Computed values

Crystal	Space group	Method	Result	measured
Sr2Rh2Ga	C2/c, monoclinic	DFT-r2SCAN	mean imaginary dielectric constant ε₂ due to interband transitions at wavelengths of 800 to 2500 nm 26	-
CuTcI6	C2/m, monoclinic	r²SCAN+rVV10	total magnetic moment per atom 0.00 μB/atom	-
Pt6InGa	P4/mmm	DFT-r2SCAN	modulus of elasticity in shear 70.8 GPa; Young's modulus E 192 GPa; Poisson's ratio σ 0.36; ρ 18.1 g/cm3; K 229 GPa; elastic anisotropy index Aᵁ 0.38	-
CaLaPd5Ga2	P4/mmm, tetragonal	DFT-r2SCAN	EFG tensor eigenvalue Vzz for Ca -2.34 ×10²¹ V/m²; Ca quadrupolar asymmetry parameter ηQ 0.00; Ca NQCC (absolute value) 2.30 MHz; highest-frequency Ca NQR line 0.494 MHz; EFG tensor eigenvalue Vzz for La -3.83 ×10²¹ V/m²; La quadrupolar asymmetry parameter ηQ 0.00	-
MoSeS	P-3m1	r²SCAN+rVV10	electron eff. mass (ab plane) 0.79 mₑ; electron effective mass along c 0.72 mₑ	-
Ra2UF8	C2/m, monoclinic	r²SCAN+U	ΔE_hull 0.0 meV per atom; ρ 7.64 g/cm3	-
CaCo9Si4	I4/mcm, tetragonal	DFT-r2SCAN	μ_0M_s 0.63 T; spin polarisation P(EF) 27 %	-
Mn2PtI8	C2/m, monoclinic	r²SCAN+U+rVV10	EFG tensor eigenvalue Vzz for Mn 3.02 ×10²¹ V/m²; Mn quadrupolar asymmetry parameter ηQ 0.71; Mn NQCC (absolute value) 24.1 MHz; highest-frequency Mn NQR line 6.69 MHz	-
A15 Ti3Ir	-	DFT-r2SCAN	interband imaginary permittivity ε″ at 0.5 eV 110; interband imaginary permittivity ε″ at 0.75 eV 71; interband imaginary permittivity ε″ at 1 eV 37; interband imaginary permittivity ε″ at 1.25 eV 26; interband imaginary permittivity ε″ at 1.5 eV 36; interband imaginary permittivity ε″ at 2 eV 31	-
Bi6MgO7(PO4)2	C2, monoclinic	DFT-r2SCAN	average Bader volume of Bi 19.2 Å^3; average Bader volume of Mg 4.9 Å^3; average Bader volume of P 2.9 Å^3; average Bader volume of O 14.7 Å^3	-
SrCa8Mg2	C2/m	DFT-r2SCAN	Ca–Mg nearest-neighbor distance 3.31 angstrom; Sr–Ca nearest-neighbor distance 4.02 angstrom	-
IrInSn2	Cmcm	DFT-r2SCAN	mean imaginary dielectric constant ε₂ due to interband transitions at wavelengths of 800 to 2500 nm 27	-
BaSn2	Fd-3m, cubic	DFT-r2SCAN	occupation n_5p per Ba atom 6.0; occupied Ba 5p band center relative to the Fermi level -14.34 eV; occupation n_5s per Sn atom 1.7; occupied Sn 5s band center relative to the Fermi level -6.90 eV; occupation n_5p per Sn atom 2.9; occupied Sn 5p band center relative to the Fermi level -2.60 eV	-
HgZnS2	Pmc21, orthorhombic	DFT-r2SCAN	electron effective mass m* 0.13 mₑ	-
Mg2AlSi2	P4/mbm, tetragonal	DFT-r2SCAN	interband imaginary permittivity ε″ at 0.5 eV 20; interband imaginary permittivity ε″ at 0.75 eV 11; interband imaginary permittivity ε″ at 1 eV 18; interband imaginary permittivity ε″ at 1.25 eV 17; interband imaginary permittivity ε″ at 1.5 eV 24; interband imaginary permittivity ε″ at 2 eV 36	-
VMn2Ir	Fm-3m, cubic	DFT-r2SCAN	Mn–Ir nearest-neighbor distance 2.61 angstrom; V–Mn nearest-neighbor distance 2.61 angstrom	-
Ba2InSbSe5	Cmc21	r²SCAN+rVV10	mean Bader charge on barium atoms 1.46 e; mean Bader charge on indium atoms 1.10 e; mean Bader charge on antimony atoms 1.03 e; mean Bader charge on selenium atoms -1.01 e	-
PbZnInBr5	C2/c	r²SCAN+rVV10	E_f -0.91 eV atom⁻¹	-
HoAgZrS4	Imma, orthorhombic	DFT-r2SCAN	valence-band separation Ev1 − Ev2 0.08 eV	-
Li3Co3(PO4)4	P1, triclinic	r²SCAN+U	mean Bader charge on lithium atoms 0.91 e; mean Bader charge on cobalt atoms 1.78 e; mean Bader charge on phosphorus atoms 3.88 e; mean Bader charge on oxygen atoms -1.47 e	-
TiPd2	I4/mmm	DFT-r2SCAN	mean imaginary dielectric constant ε₂ due to interband transitions at wavelengths of 800 to 2500 nm 19	-
Cs2Na3H5	C2/m, monoclinic	DFT-r2SCAN	average volume per atom 21.5 A^3/atom	-
CrCo2Ir	Cmcm, orthorhombic	DFT-r2SCAN	free-carrier plasma frequency 3.90 eV; root-mean-square Fermi velocity 3.47 ×10⁵ m/s; product of resistivity and mean free path 12.8 ×10⁻¹⁶ Ω m²; lowest free-carrier plasma energy 3.53 eV; maximum plasma frequency 4.38 eV; ρλ along the most favorable axis 10.6 ×10⁻¹⁶ Ω m²	-
Sc3TiAl4	P4/mmm	DFT-r2SCAN	reflectivity at 450 nm 54 %; reflectivity at 550 nm 58 %; reflectivity at 633 nm 59 %; reflectivity at 650 nm 59 %	-
C11H15N5O6	P21, monoclinic	r²SCAN+rVV10	average Bader volume of C 7.6 Å^3; average Bader volume of H 4.2 Å^3; average Bader volume of O 16.1 Å^3; average Bader volume of N 13.5 Å^3	-
In2TeSe2	I41md, tetragonal	r²SCAN+rVV10	mean Bader charge on indium atoms 1.01 e; mean Bader charge on tellurium atoms -0.52 e; mean Bader charge on selenium atoms -0.75 e	-
Zn2MnS3	Cc	DFT-r2SCAN	density of states effective mass for electrons 0.74 mₑ; conduction-band effective DOS at 300 K 1.6e+19 per cm³; energy separation to the next conduction band of the same spin 0.06 eV; hole eff. mass 1.8 mₑ; effective hole mass for density of states calculations 3.2 mₑ; NV (300 K) 1.4e+20 per cm³	-
Rb3MnS3	P21/c, monoclinic	r²SCAN+rVV10	mean Bader charge on rubidium atoms 0.80 e; mean Bader charge on manganese atoms 1.20 e; mean Bader charge on sulfur atoms -1.20 e	-
Cu7Au3Al4	C2/m, monoclinic	DFT-r2SCAN	calculated Eg (with SOC) 0.00 eV	-
alpha′H-Ca2SiO4	Pnma	DFT-r2SCAN	K0 110 GPa	Ca2SiO4 (P21/c): bulk modulus = 103 GPa (powder)
VMo2CoP4	P-3m1	DFT-r2SCAN	EFG tensor eigenvalue Vzz for V -1.54 ×10²¹ V/m²; V quadrupolar asymmetry parameter ηQ 0.10; V NQCC (absolute value) 1.94 MHz; highest-frequency V NQR line 0.415 MHz; EFG tensor eigenvalue Vzz for Mo -3.99 ×10²¹ V/m²; Mo quadrupolar asymmetry parameter ηQ 0.01	-
Sc2Ir5GaSi2	P4/mbm, tetragonal	DFT-r2SCAN	mean imaginary dielectric constant ε₂ due to interband transitions at wavelengths of 800 to 2500 nm 31	-